Calculated properties

1. Li₂Tl₂SiS₆ (space group Cc): r2SCANh calculated Eg^dir 2.342 eV
2. Ba2La2O5 (space group P4/mmm): PBEsol (remark: without LO-TO splitting) highest optical phonon frequency at Γ 601 1/cm
3. beta1-Cu3Al (space group Fm-3m), +1% uniaxial strain along [111], other dimensions held: SCAN average DOS within approximately ±0.2 eV of the Fermi level 0.257 states/eV per atom, mean Fermi velocity ⟨vF⟩ 12.20 10⁵ m/s
4. AsNiO₃ (space group Pnma): r2SCAN (remark: not the ground state; doubtful: the cells may be in different spin or electronic states, so their differences needn't come from the stated change) formation enthalpy -1.13 eV atom⁻¹
5. intermetallic Ni₂In (space group P3̄m1): WC average DOS within approximately ±0.2 eV of the Fermi level 0.675 states/eV per atom
6. Lu₃CuGeS₇ (space group P6₃): MGGAC calculated Eg^dir 2.355 eV
7. Pb4Sn2S3Se3 (space group Cm), -1% biaxial strain in the (100) plane: r2SCAN cell volume per atom 27.5 A^3/atom
8. C₈H₄N₂Se₂ (space group P2₁/c), pressure: 1 GPa: rVV10 (remark: without LO-TO splitting) highest optical phonon frequency at Γ 3132 1/cm
9. LaLuO3 (space group P3m1): PBEsol bulk elastic modulus 136 GPa
10. alpha-arsenic, ε_biax = -1.2% in the (0001) plane: PBEsol+D3(BJ) (remark: doubtful: it relaxed to a cell whose proportions differ from the given one's by over 8%; without LO-TO splitting) highest optical phonon frequency at Γ 229 1/cm [observed: As (R-3m): highest zone-centre phonon 256 cm⁻¹ (at room temperature, by Raman spectroscopy, on a single crystal)]
11. Hf₂SSe₃ (space group Pm): LDA CBM effective mass 0.45 mₑ
12. Pd6AuPt (space group P4/mmm): PBEsol elastic constant C33 254.1 GPa, elastic constant C44 81.84 GPa, polycrystalline Poisson's ratio ν (Hill average) 0.378, polycrystalline P-wave velocity 4.458 km/s, polycrystalline transverse sound velocity 1.971 km/s, elastic Debye temperature θD 269.4 K